Simulation summary

| formula | space group | case | method | remark | result | measured |
|---|---|---|---|---|---|---|
| Lu$_4$S$_2$TeSeH$_4$ | C2/m, no. 12 | - | optB88-vdW | doubtful: it includes the strain energy of another functional's geometry | ΔH$_f$ -1.44 eV/atom | - |
| LiNbO3-type zinc metagermanate | R3c, no. 161 | - | MACE-MPA-0+D3(BJ) (machine-learned potential) | - | ΔH$_f$ -1.71 eV/atom | - |
| CsRbNaAlH$_6$ | F-43m, no. 216 | - | PBEsol+D3(BJ) | - | hole eff. mass (directional harmonic avg.) 1.037 mₑ | - |
| CaTiF$_5$ | C2/c, no. 15 | - | HSE06 | - | a-axis length 9.105 Å; unit-cell parameter b 6.628 Å; lattice parameter c 7.711 Å; crystallographic density D$_x$ 2.881 g/cm^3; average nearest-neighbor distance 1.994 Å; β angle of the conventional unit cell 115.0 deg | b = 6.614 Å (single crystal, X-ray diffraction, on the paper's own axes) |
| Mo2AlC | R-3m | - | SOGGA11 | without LO-TO splitting | highest optical phonon frequency at Γ 604 cm-1 | - |
| LaAu$_2$AgAl$_2$ | P-3m1, no. 164 | - | AM05 | - | DOS within ~0.2 eV of E$_F$ 0.516 states/eV per atom | - |
| BaAlAs$_2$O$_8$ | P-3m1, no. 164 | - | MACE-MPA-0 (machine-learned potential) | - | ΔH$_f$ -2.02 eV/atom | - |
| monoclinic intermetallic Ca2LaYZn2 | Pm | - | r2SCAN+SOC | - | DOS within ~0.4 eV of E$_F$ 0.925 states/eV per atom; energy of mixing ΔE$_{mix}$ (reference states: CaLaZn and CaYZn, both in space group I4mm) 15.07 meV/atom | - |
| NiPt$_3$Al$_8$ | Pm-3m, no. 221 | - | SevenNet-0 (machine-learned potential) | - | ΔH$_f$ -0.82 eV/atom | - |
| HfNbPtSe$_6$ | P3m1, no. 156 | - | r2SCAN+rVV10 | - | crystallographic density D$_x$ 7.500 g/cm^3; average nearest-neighbor distance 2.594 Å; a-axis length 3.656 Å; lattice parameter c 17.98 Å; average distance from the Nb site to its 6 nearest neighbors 2.634 Å | - |
| Zr$_5$VAu$_2$ | P-4m2, no. 115 | - | WC | not the ground state | DOS within ~0.4 eV of E$_F$ 1.002 states/eV per atom; spin polarization near the Fermi level -5.27 %; maximum local spin moment 1.080 μB | - |
| Zr$_6$AgIn | Pm-3, no. 200 | - | LDA | - | ΔH$_f$ -0.21 eV/atom | - |
| HP3-silicon disulfide | - | (001) plane strained biaxially by -0.8% | GW (G0W0 from r2SCAN) | - | computed smallest valence-to-conduction band gap at the same k-point 4.792 eV | - |
| NbGaN$_2$ | P3m1, no. 156 | - | HISS+SOC | - | atomic volume 12.2 Å³/atom | - |
| LaTaN$_2$O | Pmc2$_1$, no. 26 | - | PET-OMat-S (machine-learned potential) | without LO-TO splitting | highest optical phonon frequency at Γ 901 cm-1 | - |
| Hf2PtH2 | I4/mmm | - | LDA | - | ΔH$_f$ -0.81 eV/atom | - |
| Al$_5$P$_4$As | I-4m2, no. 119 | under 2 GPa pressure | DD-RSH-CAM | - | computed smallest valence-to-conduction band gap at the same k-point 2.504 eV | - |
| PdSi$_2$ | Fm-3m, no. 225 | - | r2SCAN | - | atomic volume 16.0 Å³/atom | - |
| Zr$_2$CN$_4$ | P-3m1, no. 164 | - | PET-OMAD-S (machine-learned potential) | - | ΔH$_f$ -1.22 eV/atom | - |
| HfTa2WO10 | P4mm | +3.6% shear strain between [110] and [001] | CHGNet 0.3.0 (machine-learned potential) | - | wavenumber of the lowest-lying optical phonon at the Brillouin zone centre (negative if imaginary) 18.80 cm-1 | - |
| nine-layer rhombohedral barium ruthenate | - | -1.2% [11-20] uniaxial strain | r2SCAN | doubtful: the average over energy may be far from the value at the Fermi level itself, and can even change the other way | DOS within ~0.4 eV of E$_F$ 0.585 states/eV per atom | - |
| Ca$_2$Pt$_3$Rh | R-3m, no. 166 | - | PBEsol | - | wavenumber of the lowest-lying optical phonon at the Brillouin zone centre (negative if imaginary) 78.06 cm-1; phonon-limited in-plane resistivity ρ$_{ab}$ at 300 K 15.81 μΩ·cm; 300 K lattice-scattering resistivity along c 15.50 μΩ·cm; λ$_e$-ph 0.207; mean free path of electrons at 300 K 12.00 nm | - |
| Mg3RhAg2 | P4/mmm | - | optPBE-vdW | - | DOS within ~0.2 eV of E$_F$ 0.306 states/eV per atom | - |
| Sc$_2$RuCo | P4/mmm, no. 123 | - | PBEsol | without LO-TO splitting | highest optical phonon frequency at Γ 324 cm-1 | - |